Calculated properties

Calculations on Zr3Bi2Sn (Cmcm) with r2SCAN+SOC (remark: doubtful: it includes the strain energy of another functional's geometry) yield a formation energy from the elements of -0.42 eV per atom.
With r²SCAN, we obtain for CoBiO₃ (R3m) a calculated density of 8.873 g/cm3, an average distance from each atom to its closest neighbor of 1.978 angstrom, a lattice parameter a of 5.458 angstrom, a c of 6.876 angstrom and a mean Co-site bond distance (CN = 6) of 1.956 angstrom.
With BEEF-vdW, we obtain for SiSe (Cmc2₁) a cell volume per atom of 26.9 Å³/atom.
Calculations on Pt₃YbB₂ (P6/mmm) with GGA-PBEsol (remark: without LO-TO splitting) yield a highest Γ-point phonon frequency of 601 cm-1.
Calculations on Al₃Co₄Nb (I4/mmm) (+1% (001) biaxial strain) with GGA-PBEsol yield a net spin moment of 0.26 μB/atom.
With PET-OMat-S (machine-learned potential), we obtain for BaYPdNiO5 (P4mm) a bulk modulus B of 121 GPa.
With HSE06, we obtain for pseudobrookite Ti₂MgO₅ (+0.8% (010) biaxial strain) a calculated band-gap energy of 4.40 eV. In experiments on unstrained Ti2MgO5 (Cmcm), the band gap is 3.6 eV (298 K).
Calculations on scheelite LuNbO4 (I41/a) with optB86b-vdW yield a calculated direct band gap of 3.937 eV.
Calculations on 4H-ZnS (+0.5% (112̄0) biaxial strain) with evGW@r2SCAN yield a calculated direct band gap of 3.931 eV and a median photon energy hν for optical transitions of 8.148 eV. In experiments on unstrained ZnS (4H, P63mc), the band gap is 3.85 eV.
Calculations on Pd₂FeSe₂ (Ibam) (-0.8% [010] uniaxial strain) with r²SCAN yield a net spin moment of 0.48 μB/atom.
With HSE06, we obtain for BaLi4Y4 (I4/mmm) a cell volume per atom of 31.4 Å³/atom.
Calculations on PbInTlCaCl₆ (R3) with GGA-PBEsol (remark: doubtful) yield a directionally averaged hole effective mass (harmonic mean) of 5.254 m0.
With r²SCAN, we obtain for SnZnCu₂S₄ (Aem2) a density of states within about 0.4 eV of the Fermi energy of 0.210 states/eV per atom.
With LDA, we obtain for crystalline borazine (BNH₂) (under an applied pressure of 1.5 GPa) an electron band mass of 1.35 m0.
Calculations on Na2LiCu3Si6 (R32) with GGA-PBEsol yield a cell volume per atom of 21.1 Å³/atom.
Calculations on TiTa₄Hf₃Si₄ (Amm2) (-2% (001) biaxial strain) with GGA-PBEsol yield a cell volume per atom of 16.0 Å³/atom.
Calculations on AlGa₄As₅ (I4̄) (+1.5% (001) biaxial strain) with r²SCAN yield a cell volume per atom of 23.2 Å³/atom.
With LAK, we obtain for MnK₂S₂ (Ibam) (+0.75% [100] uniaxial strain) a largest atomic spin magnetic moment of 4.367 μ_B. In experiments on unstrained MnK2S2 (orthorhombic MnK2S2 type, Ibam), the ordered moment is 2.279 μB (single crystal, for Mn, 4 K, single-crystal neutron diffraction).
With HSE06, we obtain for SiMnSe₄ (C2/m) (biaxially strained by +1% in the (100) plane, cell otherwise fixed) a net spin moment of 0.50 μB/atom.
With HSE06+D3, we obtain for CS₂ (P4₂/mnm) (+2.25% (001) biaxial strain) an electron band mass of 1.51 m0.
Calculations on a nanosheet of AlScCl₆ (strained +0.75% along both in-plane axes) with SCAN yield a calculated band-gap energy of 4.37 eV.
With LDA, we obtain for a nanosheet of SnHfTeS₃ a density of states within about 0.2 eV of the Fermi energy of 0.174 states/eV per atom.
With PET-MAD-S 1.6 (machine-learned potential), we obtain for Ti₄GeC₂P (P6̄m2) (+1% [112̄0] uniaxial strain) a cell volume per atom of 13.0 Å³/atom.
Calculations on Ir3RuSe8 (R-3) with GGA-PBEsol yield a cell volume per atom of 17.9 Å³/atom.
Calculations on Hf4CoSe8 (C2/m) with PET-OMat-S (machine-learned potential) (remark: without LO-TO splitting) yield a highest Γ-point phonon frequency of 218 cm-1.
Calculations on IrNTe (P21/c) with GGA-PBEsol (remark: doubtful) yield a directionally averaged hole effective mass (harmonic mean) of 0.475 m0.
Calculations on VW3Se8 (Pmm2) (-0.5% biaxial strain in the (010) plane) with r2SCAN+D3(BJ) yield a density of states within about 0.4 eV of the Fermi energy of 0.280 states/eV per atom, a total energy per atom referenced to zero strain of 0.729 meV per atom and an average of the two in-plane principal stresses (tension taken as positive) of -1.164 GPa.
Calculations on Bi₂Sc₂Sb₂S₉ (Cm) with rev-vdW-DF2 yield a formation energy from the elements of -0.95 eV per atom.
Calculations on Sc₄ZnMgSe₈ (F4̄3m) (+0.5% (001) biaxial strain) with r²SCAN yield a calculated density of 4.367 g/cm3, an average distance from each atom to its closest neighbor of 2.569 angstrom, a shortest Se nearest-neighbour distance of 2.494 angstrom, a maximum distance from Se to its first-shell neighbors of 2.731 angstrom and a strain along the (001) plane normal of -0.608 %.
With HSE06, we obtain for CuUKS₃ (Cmcm) (remark: doubtful: it includes the strain energy of another functional's geometry) a formation energy from the elements of -1.56 eV per atom.
With r²SCAN, we obtain for ZnCo₂Mn (Fm3̄m) a net spin moment of 1.47 μB/atom.
Calculations on Sr3LaRuZnO8 (Amm2) (-0.8% biaxial strain in the (100) plane) with GGA-PBEsol yield a net spin moment of 0.21 μB/atom.